Calculated properties

monoclinic CrO<sub>2</sub>Cl<sub>2</sub> (space group P2<sub>1</sub>, monoclinic), at 0.5 GPa
functional: r²SCAN+D3(BJ)
cell volume per atom: 19.8 Å^3/atom

ilmenite magnesium titanium trioxide, under uniaxial strain of -4.5% in the [0001] direction
functional: DFT (PBEsol)
cell volume per atom: 9.9 Å^3/atom
experimental value: unstrained MgTiO3 (R-3): volume 10.25 Å³/atom (diffraction)

Fe4Si4U (space group I4/m), (001)-plane biaxial strain: +1.2%
functional: DFT (r2SCAN)
remark: not the ground state; doubtful
cell volume per atom: 14.6 Å^3/atom

rhombohedral Nb<sub>2</sub>VN<sub>3</sub> (space group R32, rhombohedral), under uniaxial strain of +0.8% in the [1-100] direction
functional: DFT (r2SCAN)
cell volume per atom: 10.2 Å^3/atom

monoclinic Ti<sub>3</sub>V<sub>2</sub>N<sub>4</sub> (space group C2/m, monoclinic), at 16 GPa
functional: GFN1-xTB (tight binding)
cell volume per atom: 8.3 Å^3/atom

monoclinic SnPt<sub>3</sub>S<sub>8</sub> (space group C2/m, monoclinic)
functional: rev-vdW-DF2
cell volume per atom: 19.7 Å^3/atom

InAlTe2 (space group I4/mcm)
functional: TPSS
cell volume per atom: 30.2 Å^3/atom

Pd2AuMg (space group P42/mmc), +1.5% uniaxial strain along [110]
functional: DFT (PBEsol)
cell volume per atom: 15.7 Å^3/atom

cubic Sr<sub>2</sub>TiPtO<sub>6</sub> (space group Fm-3m, cubic)
functional: DFT (r2SCAN)
cell volume per atom: 12.2 Å^3/atom

Ir5NiCu4 (space group P3m1)
functional: DFT (PBEsol)
cell volume per atom: 12.9 Å^3/atom

Nb2CoIr (space group Pmn21), -3% biaxial strain in the (010) plane
functional: PET-MAD-S 1.6 (machine-learned potential)
remark: doubtful: it relaxed to a cell whose proportions differ from the given one's by over 8%
cell volume per atom: 15.6 Å^3/atom

Ti2SiGeO8 (space group I-4m2)
functional: DFT (r2SCAN)
cell volume per atom: 10.1 Å^3/atom